Simulation summary

BEEF-vdW, Reuss's bound, as under hydrostatic pressure gives delta-aluminum oxyhydroxide (Pmn2_1) a compression modulus of 125 GPa. Measurements on AlO(OH) (Pmn21) find a bulk modulus of 152 GPa (powder, static compression).